Crystal, Space group, Case, expt., Method, Remark, Result
KLaO6Zr2, "Amm2, No. 38", -, -, HSE06@PBE, -, theoretical band gap E_g 5.2 eV
C3NTa4, "Pm-3m, No. 221", -, -, PBE, -, theoretical band gap E_g 0.0 eV
WMo, Cmmm, -, -, PBE, -, mean atomic volume 16 Å³ per atom
HfO6PbSrTi, "Pmmm, No. 47", -3% biaxial strain in the (001) plane, -, PET-OMAD-S+D3(BJ) (machine-learned potential), -, elastic strain energy 26.27 meV/atom; mean in-plane stress (negative in compression) -11.68 GPa
Mo3NbS8, "Imm2, No. 44", "+2.4% biaxial strain in the (010) plane, other dimensions held", -, PBE+D3(BJ), doubtful, N(E) within ~0.4 eV of E_F 0.234 states/eV per atom
omega-Ti, -, -, -, WC, -, N(E) within ~0.2 eV of E_F 0.971 states/eV per atom; avg. Fermi velocity v_F 2.298 10⁵ m/s
Li2CaGeO4, I-42m, -, volume = 10.89 Å³/atom (diffraction), PBEsol, -, mean atomic volume 11 Å³ per atom
CoCu, "P-6m2, No. 187", -, -, PBEsol, -, mass per unit volume 9.322 g/cm^3; mean nearest-neighbour distance 2.458 Å; length of lattice vector a 2.458 Å; c 4.171 Å; average Co-site bond length (12 nearest neighbors) 2.490 Å
RuAl2Co, Fm-3m, at 5 GPa, -, r²SCAN, -, N(E) within ~0.2 eV of E_F 0.357 states/eV per atom; avg. Fermi velocity v_F 6.358 10⁵ m/s
ClCu2F, "P4/mmm, No. 123", -, -, LDA, -, N(E) within ~0.2 eV of E_F 0.189 states/eV per atom; avg. Fermi velocity v_F 1.905 10⁵ m/s
Mg3PbSe2Te2, "Cm, No. 8", -, -, MACE-MPA-0 (machine-learned potential), -, lowest q = 0 optical phonon frequency ν_opt (minus sign if imaginary) 25.69 cm-1
S2Se2SiSn, "C2, No. 5", +3% biaxial strain in the (001) plane, -, HSE06@PBE, -, theoretical band gap E_g 2.6 eV
double perovskite Cs2AgInBr6, Fm-3m, at 6 GPa, -, PBE, -, mean atomic volume 30 Å³ per atom
alpha-N4Si3, "P31c, No. 159", -2.4% uniaxial strain along [0001], -, GFN1-xTB (tight binding), doubtful, m_h* (harmonic average over directions) 2.547 m_0
GePt8Si7, "Pm, No. 6", -, -, PBEsol, -, N(E) within ~0.4 eV of E_F 0.249 states/eV per atom
CrGe2Si2W, "Amm2, No. 38", +1% biaxial strain in the (100) plane, -, PBE, -, longest W bond length in the first coordination shell 2.774 Å; strain component in the direction normal to (100) -0.371 %
hexagonal Laves phase Fe2Ti, -, -, -, r²SCAN, doubtful, net spin moment 1.0 μB/atom
Mo5N8W3, "Cm, No. 8", +1% biaxial strain in the (001) plane, -, PET-MAD-S 1.6 (machine-learned potential), -, elastic strain energy 2.736 meV/atom; mean in-plane stress (negative in compression) 4.285 GPa
GeI2, -, sheet, -, PBEsol, -, EA 3.7 eV
Hg2STe, "P3m1, No. 156", "+1% biaxial strain in the (0001) plane, other dimensions held", -, WC, -, elastic strain energy 1.505 meV/atom; mean in-plane stress (negative in compression) 0.999 GPa
simple cubic Bi, Pm-3m, -, Bi (R-3m): bulk modulus = 32 GPa (298 K), LDA, -, B_0 56 GPa
CdHgS4Zn2, "Cm, No. 8", -2% biaxial strain in the (100) plane, -, AM05, -, m_h* (harmonic average over directions) 0.315 m_0; elastic strain energy 5.912 meV/atom; mean in-plane stress (negative in compression) -2.151 GPa
AgCu2Al, F-43m, -, -, PBEsol, -, mean atomic volume 14 Å³ per atom
CuS2Zn, "P-6m2, No. 187", -, -, PBE+D3(BJ), -, spin polarisation of the electronic states near the Fermi level 5.65 %